Simulation summary

compound & symmetry & case & measured & functional & remark & result \\
\hline
C54 TiSi$_2$ & - & uniaxial [100] strain of -1.5% & unstrained TiSi2 (face-centred orthorhombic, Fddd): band gap = 0 eV (a metal, no gap) & PBE & - & theoretical band gap 0.00 eV \\
wurtzite GaN & P63mc & - & shear modulus = 121 GPa (wurtzite, single crystal, indentation), Young's modulus = 290 GPa, C11 = 377 GPa (wurtzite, single crystal, 300 K, ultrasound resonance), C12 = 145 GPa (298 K), C13 = 106 GPa (wurtzite, single crystal, bulk) & PBEsol & - & arithmetic mean of the Voigt and Reuss shear moduli 106.9 GPa; E$_{VRH}$ 270.6 GPa; elastic constant C$_{11}$ 350.2 GPa; elastic constant C$_{12}$ 134.8 GPa; elastic constant C$_{13}$ 95.56 GPa \\
MgZnO$_2$ & Pmma & +2% equibiaxial strain in (100) & MgZnO2 (alloy, P63mc): band gap = 4.5 eV (film) & HSE06@PBE & - & theoretical direct band gap 3.983 eV \\
HfZr$_2$SiO$_8$ & Pmmm & P = 7.5 GPa & - & r²SCAN & - & theoretical direct band gap 2.260 eV \\
wurtzite InP & P6$_3$mc & - & InP (zincblende, F-43m): Debye temperature = 321 K (0 K) & PBE & - & Θ$_D$ (elastic) 290.0 K \\
delafossite AgInO$_2$ & - & (10$\bar{1}$0) biaxial strain, ε$_∥$ = -3.6%, ε$_⊥$ = 0 & - & PET-OMAD-S (machine-learned potential) & - & total energy per atom referenced to zero strain 42.97 meV atom⁻¹; mean in-plane normal stress in the tension-positive convention -14.30 GPa \\
rutile-type VF$_2$ & - & -1% equibiaxial strain in (001) & - & PBE+U & - & electron effective mass 0.55 m₀ \\
Li$_2$BiNbO$_6$ & R3 & - & - & PBEsol & - & electron effective mass 0.77 m₀ \\
CdTe & P6$_3$/mmc & - & CdTe (zincblende, F-43m): formation enthalpy = -22.1 kcal/mol, or -0.479 eV/atom & PBE+D3 & doubtful: it includes the strain energy of another functional's geometry & ΔE$_f$ -0.26 eV/atom \\
Co3NiSi4 & R3 & +1.5% biaxial strain in the (0001) plane & - & PBEsol & - & density of electronic states g(E) within roughly 0.2 eV on either side of the Fermi level 0.391 states/eV per atom; total energy per atom referenced to zero strain 6.190 meV atom⁻¹; mean in-plane normal stress in the tension-positive convention 6.183 GPa \\
Eu$_5$CuSb$_3$ & P6$_3$/mcm & - & - & PBE+U & - & a-axis lattice constant 9.574 Å; c-axis lattice parameter 7.320 Å \\
HfTi$_4$V$_2$N$_7$ & R3m & - & - & PET-OMat-S (machine-learned potential) & - & ΔE$_f$ -1.55 eV/atom \\
CdHgZn$_6$S$_8$ & P3m1 & [11$\bar{2}$0], [1$\bar{1}$00] shear strain component = +4.5% & - & PBE & - & electron effective mass 0.17 m₀ \\
CsFe$_3$F$_{10}$ & Pma2 & - & - & r²SCAN & - & net spin moment 0.00 Bohr magnetons per atom \\
Bi$_2$S$_3$ & - & two-dimensional structure & - & PBE & without LO-TO splitting & highest-frequency Γ mode without LO–TO splitting 256 cm^-1 \\
Cs2FeCdSi6N6 & Fm-3m & - & - & LDA & - & volume per atom 26.2 A^3/atom \\